At the r²SCAN level, La17Sc6CrO36 (P1) shows a V/N of 16.2 Å³ per atom.
According to NEVPT2, corundum-type Mg4Nb2O9 has a position of the ³T_2(³F) band of Ni²⁺ of 0.961 eV, a Ni²⁺ ³T_1(F) absorption band energy of 1.63 eV and a Ni²⁺ ³A_2 → ³T_1(P) transition energy of 3.25 eV.
At the r²SCAN+rVV10 level, Pr4C2Br5 (C2/m, monoclinic) (remark: 4f moments left out) shows a total magnetic moment per atom of 0.00 Bohr magnetons per atom.
At the r²SCAN+rVV10 level, Ti4CoN2 (C2/m, monoclinic) shows an E_form of -1.05 eV per atom.
According to r²SCAN+rVV10, the (100) face of Ag2CdSiSe2S2 (C2, monoclinic) has a specific surface energy of 0.41 J/m^2.
At the the study of a defect (r²SCAN, along one configuration coordinate) level, Cd_Al in GaAl7N8 (Cm, monoclinic) shows a defect emission linewidth (FWHM) at T = 300 K of 0.46 eV and a Huang-Rhys factor of the defect of 6.3.
According to r²SCAN, the (110) surface of Zr3Ni3Sb4 (I-43d) has a ΔE_ads of undissociated CH4 at the r²SCAN level of -0.29 eV.
At the r²SCAN level, Zr4FeCo (I422, tetragonal) shows a modulus of rigidity (G) of 31 GPa and an elastic modulus of 85 GPa.
At the r²SCAN level, Mn2VAl (Fm-3m, cubic) shows a total magnetic moment per atom of 1.04 Bohr magnetons per atom. In the lab, it shows a saturation moment per atom of 0.455 μB (L2_1).
At the r²SCAN level, Mg3Ga2S6 (R3) shows a V/N of 23.1 Å³ per atom.
According to r²SCAN+rVV10, V_Bi^0 in NaLiBi (P-62m, hexagonal) (Bi-rich regime) has a defect formation energy of 0.91 eV.
At the rev-vdW-DF2 level, LaIn2Te4 (R-3m, rhombohedral) shows a total magnetic moment per atom of 0.00 Bohr magnetons per atom.
At the r²SCAN level, cubic aluminum antimonide shows a V/N of 29.5 Å³ per atom. When it is measured, the volume is 28.86 Å³/atom (diffraction).
At the r²SCAN level, ScSbO3 (Pmmn, orthorhombic) shows a V/N of 13.2 Å³ per atom.
At the r²SCAN+rVV10 level, the (10-1) face of barium disulfide (C2/c, monoclinic) shows an ionization energy of 5.02 eV.
At the r²SCAN level, strontium metaborate (Pbcn, orthorhombic) shows a Wulff shape elongation of 1.23, a flatness of the crystal's equilibrium form of 1.79, a Wulff area fraction of the main facet family of 43 %, an area-averaged γ of the equilibrium crystal shape (ECS) of 0.59 J/m^2, a 5 nm particle formation energy of -2.848 eV per atom and a sphericity of the Wulff shape of 0.81.
At the r²SCAN level, BaSb2O4 (C2/m) shows a r2SCAN electronic dielectric constant of 3.71.
At the r²SCAN+rVV10 level, ScSbO4 (Pbcn) shows a bulk modulus of 171 GPa.
According to HSE06, SnVO4 (I41md, tetragonal) has a maximum magnetic moment on an individual atom of 0.82 Bohr magnetons, a saturation magnetisation μ_0M_s of 0.00 T and an E(lowest non-FM order) − E(FM) of -1 meV per magnetic atom.
At the the study of doping limits (r²SCAN, against HSE06's band edges) level, rock-salt PbTe (Fm-3m) shows an n-type doping limit (E_CBM − E_F) of 0.08 eV and a Fermi-level limit for hole doping, measured upward from the top of the valence band of -0.18 eV.
At the G0W0 from r²SCAN level, Ti3SnO8 (P2) (start: r²SCAN) shows a smallest direct energy gap from single-shot GW with r²SCAN orbitals and eigenvalues of 4.42 eV and an energy of the minimum direct gap above E_g in r²SCAN-based G₀W₀ of 0.20 eV.
At the HSE06 level, NbSb3O8 (P1) shows an E_form of -1.74 eV per atom.
At the r²SCAN level, the (110) face of Sr2Cu9Al (Cmmm, orthorhombic) (remark: on the SrCu side of (110), with the saddle 0.83 eV below the gas) shows a r2SCAN activation energy for H2O dissociation from the gas phase of 0.00 eV.
At the r²SCAN level, K2B4O5(OH)4·H2O (P-1, triclinic) shows a modulus of rigidity (G) of 14 GPa and an elastic modulus of 37 GPa.
At the r²SCAN+rVV10 level, VSe2I2 (C2/m, monoclinic) shows a mass density of 5.22 g/cm³, a formation energy with respect to competing phases of 45 meV atom⁻¹ and an atomization energy per atom of 3.15 eV per atom.
At the PBEsol level, the (100) face of Sc16GaGe7Se32 (P-43m, cubic) shows a vacuum work function of 4.37 eV.
According to r²SCAN+rVV10, Co2TcTe4 (C2/m, monoclinic) has a total magnetic moment per atom of 0.00 Bohr magnetons per atom.
At the r²SCAN level, ZnBe26Se27 (F-43m, cubic) shows a total magnetic moment per atom of 0.00 Bohr magnetons per atom.
At the r²SCAN level, the (112) surface of CuAu-I ordered InGaAs2 (P-4m2) shows a ΔE_ads of undissociated CH4 at the r²SCAN level of -0.10 eV.
At the r²SCAN level, Fe4Co5Ge (C2/m, monoclinic) shows a modulus of rigidity (G) of 113 GPa and an elastic modulus of 286 GPa.
According to r²SCAN, GdMnGe (P4/nmm) has a total magnetic moment per atom of 2.63 Bohr magnetons per atom.
According to r²SCAN+rVV10, against HSE06's band edges, N on S's site in orthorhombic GeS (Pnma) has an acceptor transition level relative to the valence band maximum of 0.24 eV, a deepest defect level measured from the nearest band edge of 0.24 eV, a defect emission peak energy of 1.24 eV and a classical energy barrier to non-radiative capture at the defect of 1.86 eV.